Formula	Space group	System	Functional	Remark	Highest spin moment of any atom [μ_B]	measured
Mn2PdCu3O6	C2	-	r2SCAN meta-GGA	-	3.750	-
Co4InGaO7	P63/mmc	-	r2SCAN meta-GGA	-	2.620	-
Li2CoMn3O8	R-3m, no. 166	-	r2SCAN meta-GGA	-	2.334	-
MnNiP2S6	C2, no. 5	(001) in-plane biaxial strain of -3.6%	PBE0	-	4.286	-
Be2Ti	Fd-3m	at 9 GPa	HSE06 hybrid DFT	-	0.918	-
Cs2CoP2O7	P-421m	-	PBE+U	-	2.740	-
CuVO2F2	P2_1/c, no. 14	-	PBE+U	-	0.990	-
WVSeTe3	P3m1, no. 156	at the lattice parameters of WMoSeTe3	vdW-DF-cx	-	0.966	-
MgFe3Ge2O8	C2/m	-	r2SCAN meta-GGA	-	3.620	-
Sr2Mn2O5	Pbam, no. 55	-	DFT-LDA	not the ground state	3.431	ordered moment 3.44 μB (for Mn, at 20 K, by neutron diffraction, on a powder)
MnSb2F12	-	two-dimensional (2D) nanosheet	HSE03	-	4.287	-
V2RuB2	P4/mnc	-	DFT (PBE)	-	0.000	-
LuTiSi2O7	C2/c	-	mBJ	-	0.888	-
Li2MnNiO3	P2_12_12_1, no. 19	-	PBE+U	-	4.490	-
LaCeBr6	P-6, no. 174	+3% [0001] uniaxial strain, lateral dimensions fixed	PBE+D3	-	0.961	-
NaPdFeF6	P4_2nm, no. 102	-	PBE+U	-	4.380	-